Computed values

Within PW91, orthorhombic Mg3 O7 Ti2 (Cmc2$_{1}$) (+2.4% biaxial strain in the (001) plane) is found to have a theoretical smallest direct gap of 2.930 eV.

Within DFT (r2SCAN), PbSi4C5 (R3m) is found to have a theoretical band gap of 0.70 eV.

Within PET-MAD-S 1.6 (machine-learned potential), LiSbTe2 (R-3m) (remark: without LO-TO splitting) is found to have a highest zone-center phonon frequency of 211 cm-1.

InGa2P3 (P3m1) (-2% uniaxial strain along [0001]) was studied in PET-OMat-S (machine-learned potential), where its energy relative to the unstrained cell equals 3.640 meV/atom and its uniaxial stress, positive in tension equals -2.558 GPa.

tetragonal Cd2 Co3 Cu3 N2 (P-4m2) (+0.8% biaxial strain in the (001) plane) was studied in PET-OMat-S (machine-learned potential), where its energy relative to the unstrained cell equals 1.099 meV/atom and its mean in-plane stress, positive in tension equals 1.827 GPa.

trigonal Cr2 Se1 Te1 (P-3m1) was studied in DFT (PBE), where its lattice constant a equals 3.943 Å, its lattice constant c equals 12.54 Å, its density equals 6.109 g/cm³ and its mean distance to the nearest neighbour equals 2.754 Å.

Experimentally, unstrained H2O (R-3) has a volume of 8.45 Å³/atom (diffraction). tetragonal water (H$_{2}$O) (P4$_{2}$nm) (+3.6% uniaxial strain along [001]) was studied in r2SCAN+D3(BJ) (remark: doubtful), where its volume equals 6.0 Å³/atom.

Within DFT (r2SCAN), a two-dimensional (2D) nanosheet of Nb2 Pd1 Te6 (+1.5% biaxial strain in its plane) is found to have a density of states within about 0.2 eV of the Fermi level of 0.269 states/eV per atom, an energy relative to the unstrained cell of 3.270 meV/atom and a mean in-plane stress, positive in tension of 0.928 N/m.

monoclinic Ag5 Ni1 Sn2 (Pm) was studied in PET-OMat-S (machine-learned potential), where its bulk modulus equals 75 GPa.

In experiments on unstrained Cd1 Mo1 O6 Te1 (P-421m), the volume is 14.07 Å³/atom (293 K, diffraction). tetragonal Cd1 Mo1 O6 Te1 (P-42$_{1}$m) (-1.2% biaxial strain in the (001) plane) was studied in rev-vdW-DF2, where its volume equals 13.9 Å³/atom.

Within PET-OMat-S (machine-learned potential), rhombohedral As1 Ge1 Os6 (R-3m) is found to have a volume of 15.0 Å³/atom.

rhombohedral Al4 C2 Ge1 (R3m) (at 3 GPa) was studied in DFT (r2SCAN) (remark: doubtful: the k-mesh, or the interpolation on it, may be too coarse), where its density of states at the Fermi level equals 0.235 states/eV per atom.